Computed values

HfFe$_{4}$Al (F$\bar{4}$3m), parallel spins; vdW-DF2; density of states within about 0.2 eV of the Fermi level 0.752 states/eV per atom; spin polarisation near the Fermi level -8.53 %; largest spin moment on one atom 1.447 μB
O3-NaNiO$_{2}$ (R$\bar{3}$m); GGA-PBEsol; net moment 0.25 μB/atom
Y$_{3}$TiCo$_{8}$ (R3m); OFR2 (remark: doubtful: it includes the strain energy of another functional's geometry); energy of formation -0.17 eV/atom
Hg$_{3}$SSe$_{2}$ (P3m1); r²SCAN; density 7.693 g/cm³; mean distance to the nearest neighbour 2.631 Å; lattice constant a 4.316 Å; lattice constant c 21.18 Å; mean distance from the Hg site to its 4 nearest neighbours 2.646 Å
WNb3S7Te (Pm); LAK; density of states within about 0.4 eV of the Fermi level 0.519 states/eV per atom
ordered HfS$_{1.5}$Te$_{0.5}$ (P3m1), cell parameters taken from Pt$_{2}$S$_{3}$Te; vdW-DF3-opt2; density of states within about 0.2 eV of the Fermi level 0.233 states/eV per atom
tetragonal SrRuO$_{3}$ (I4/mcm), (100) biaxial strain, ε = +2.4%; vdW-DF-C09; density of states within about 0.2 eV of the Fermi level 0.577 states/eV per atom; spin polarisation near the Fermi level -15.01 %; largest spin moment on one atom 1.091 μB; vs experiment: unstrained SrRuO3 (Pnma): ordered moment 1.4 μB (for Ru, neutron powder diffraction)
ScCoBC (Pmc2$_{1}$); r²SCAN; density of states within about 0.4 eV of the Fermi level 0.561 states/eV per atom
BaTi2HfO6 (P4/mmm); rMS-RPBEl; computed band gap 0.00 eV
Ti$_{2}$SbBi (R$\bar{3}$m); rSCAN; density of states within about 0.2 eV of the Fermi level 0.884 states/eV per atom; mean Fermi velocity 2.361 10⁵ m/s
NiCo$_{6}$Ge (P$\bar{6}$m2), (0001) biaxial strain, ε = +1.5%; GGA-PBEsol; density of states within about 0.2 eV of the Fermi level 1.138 states/eV per atom; spin polarisation near the Fermi level -70.27 %; largest spin moment on one atom 1.495 μB; energy relative to the unstrained cell 6.685 meV/atom; mean in-plane stress, positive in tension 6.353 GPa
ordered HfSe$_{1.75}$Te$_{0.25}$ (P3m1), cell parameters taken from Pt$_{4}$Se$_{7}$Te; N12; computed band gap 0.00 eV
IrCo$_{5}$Pt$_{2}$ (Amm2); HSE12; computed band gap 0.00 eV
NbW$_{2}$CN$_{2}$ (Amm2), -3% strain along [100], no Poisson relaxation; SCAN; density of states within about 0.2 eV of the Fermi level 0.290 states/eV per atom
Ni$_{2}$Co$_{5}$Cu (Cmmm); EAM (force field); volume 11.2 Å³/atom
In$_{2}$SnN (P6$_{3}$/mmc); r²SCAN; volume 20.1 Å³/atom
Ti$_{4}$N$_{3}$ (I4/mmm), under 2.5 GPa; SevenNet-0 (machine-learned potential); volume 10.8 Å³/atom
Hf$_{2}$NiSi$_{2}$ (C2/m), (001) biaxial strain, ε = +2.4%; HSE; computed band gap 0.00 eV
Mg$_{4}$La$_{4}$Al$_{3}$CdIn$_{4}$ (P$\bar{4}$3m); r²SCAN; density of states within about 0.4 eV of the Fermi level 0.475 states/eV per atom
In$_{2}$O$_{3}$ (C2/m), ε$_{biax}$ = +3% in the (001) plane, all other strains zero; r²SCAN; mean distance to the nearest neighbour 2.146 Å; shortest distance from In to its first shell of neighbours 2.119 Å; longest distance from In to its first shell of neighbours 2.799 Å
Ti2CoPt2CuAl2 (P-4m2), +4.5% shear strain between [001] and [100]; r²SCAN (remark: not the ground state); net moment 0.26 μB/atom
Na$_{2}$CdSiSeS$_{3}$ (Cmm2); HSE; volume 21.9 Å³/atom
In$_{5}$N$_{3}$As$_{2}$ (C2); r²SCAN; energy of formation -0.09 eV/atom
C$_{2}$P$_{4}$O$_{4}$Se$_{3}$ (C2/c); r²SCAN+D3(BJ) (remark: doubtful); mean electron mass 1.03 m_e